First-principles data

compound & symmetry & case & theory & remark & result & measured \\
\hline
Rb$_2$NaScF$_6$ & Fm$\bar{3}$m & - & r²SCAN & - & volume 15.7 Å³/atom & - \\
Rb$_2$AgVSe$_4$ & Fddd & - & r2SCAN+rVV10 & - & volume 30.1 Å³/atom & volume 30.71 Å³/atom (diffraction) \\
AGGS & I$\bar{4}$ & treated as non-magnetic & r²SCAN & - & shear modulus 18.8 GPa; Young's modulus 48.8 GPa & - \\
Nd2GaTe & Cmcm & - & r²SCAN & - & volume 29.4 Å³/atom & - \\
olivine manganese(III) phosphate & - & - & r2SCAN+U & - & formation energy -2.32 eV/atom & - \\
CuFeO$_3$ & P2$_1$2$_1$2$_1$ & - & r2SCAN+U+rVV10 & - & density 5.48 g/cm³; energy above competing phases 157 meV/atom & - \\
YSb$_3$Se$_6$ (20$\bar{1}$) surface & P2$_1$/m & - & r2SCAN+rVV10 & perhaps lowered by a distortion & surface energy 0.31 J/m2 & - \\
Li5TiAs3 & C2/c & - & HSE06 & - & computed band gap 1.15 eV & - \\
ScAsTe & Pnma & - & r²SCAN & - & density 6.09 g/cm³; energy above competing phases 53 meV/atom; cohesive energy 4.16 eV/atom & - \\
InSbS3 & P21/m & - & GW (G0W0@HSE06) & - & computed band gap 1.54 eV & - \\
Rh$_2$Te$_3$ & R$\bar{3}$c & - & r²SCAN & - & volume 23.2 Å³/atom & - \\
Ba$_3$GaO$_5$ (100) surface & I4/mcm & - & r²SCAN & - & work function 2.51 eV & - \\
LiBeP & P4/nmm & - & AFQMC on cohesion (with the RPA's size correction) & - & cohesive energy by AFQMC 3.57 eV per atom; share of the cohesive energy that comes from correlation 37 % & - \\
Ca2AlCrO5 & Ima2 & - & r2SCAN+U & - & volume 11.8 Å³/atom & - \\
cubic perovskite barium stannate & - & - & HSE06 & - & computed band gap 2.64 eV & band gap 3.1 eV (perovskite) \\
Cu$_2$Te$_3$ & C2/m & - & rev-vdW-DF2 & - & volume 23.2 Å³/atom & - \\